K2Ca(CO3)2 (space group R-3m) by r2SCAN => volume 13.7 Å³/atom [experimental value: volume 13.83 Å³/atom (diffraction)]
Ti$_{2}$ReNi$_{9}$ (space group R$\bar{3}$m) by r2SCAN => volume 11.4 Å³/atom
Mg$_{5}$V$_{3}$O$_{8}$ (space group P2) by r2SCAN+U => volume 9.6 Å³/atom
K$_{3}$Mn$_{2}$OsH$_{9}$ (space group P6$_{3}$/mmc) by r2SCAN+rVV10 => volume 14.5 Å³/atom
FeCl$_{2}$ (space group C2/m) by r2SCAN+U+rVV10 => volume 21.6 Å³/atom [experimental value: FeCl2 (R-3m): volume 21.91 Å³/atom (diffraction)]
Ca$_{2}$H(BH$_{4}$)$_{3}$ (space group C2) by r2SCAN => volume 9.6 Å³/atom
VTc$_{2}$Ga (space group Fm$\bar{3}$m) by r2SCAN => volume 13.8 Å³/atom
HfGeSe (space group P4/nmm) by r2SCAN => volume 18.8 Å³/atom [experimental value: volume 18.61 Å³/atom (diffraction)]
LiCoCrF$_{6}$ (space group P4$_{2}$nm) by r2SCAN+U => volume 10.9 Å³/atom
VBr$_{3}$ (space group P$\bar{3}$1m) by r2SCAN+rVV10 => volume 27.5 Å³/atom
MgMn$_{6}$Si$_{6}$ (space group P6/mmm) by r2SCAN => volume 13.1 Å³/atom
RbBiTe2 (space group R-3m) by PBE => volume 40.0 Å³/atom
MoMn2Ga2 (space group I4/mmm) by r2SCAN => volume 15.0 Å³/atom
Ca$_{2}$Ni$_{4}$GaSi$_{3}$ (space group P4mm) by r2SCAN => volume 15.5 Å³/atom
Mn$_{3}$N$_{2}$ (space group P6$_{3}$/mmc) by PBE => volume 10.1 Å³/atom
Li$_{2}$Mn(OH)$_{6}$ (space group P31c) by r2SCAN+rVV10 => volume 7.0 Å³/atom